DFT results

In experiments on O4ScV (I41/amd), the volume is 11.79 Å³/atom (296 K, diffraction).
Task: estimate the PET-OMat-S (machine-learned potential) result for O4ScV (space group P2/c).
Answer: volume per atom 10.9 Å^3/atom

Experimentally, unstrained MgSiP2 (I-42d) has a volume of 20.65 Å³/atom (diffraction).
Task: estimate the DFT (PBEsol) result for chalcopyrite MgSiP2 (space group I-42d) (+2% uniaxial strain along [110]).
Answer: volume per atom 20.8 Å^3/atom

Q: What does SOGGA give for CdHg4Se2Te3 (space group Imm2)?
A: The volume per atom is 31.7 Å^3/atom.

Task: estimate the DFT (PBEsol) result for Cu3In3S5Se (space group P31m).
Answer: volume per atom 21.3 Å^3/atom

Task: estimate the DFT (r2SCAN) result for Al2BN3 (space group Cc) (-1% biaxial strain in the (100) plane).
Answer: volume per atom 8.6 Å^3/atom

Task: estimate the DFT (PBEsol) result for NbNi5 (space group F-43m) (at 6 GPa).
Answer: volume per atom 11.2 Å^3/atom

Q: What does DFT (PBEsol) give for C2SiZr (space group P63mc)?
A: The volume per atom is 13.1 Å^3/atom.

Task: estimate the SevenNet-0 (machine-learned potential) result for Cs2F6NaTl (space group Fm-3m).
Answer: volume per atom 19.3 Å^3/atom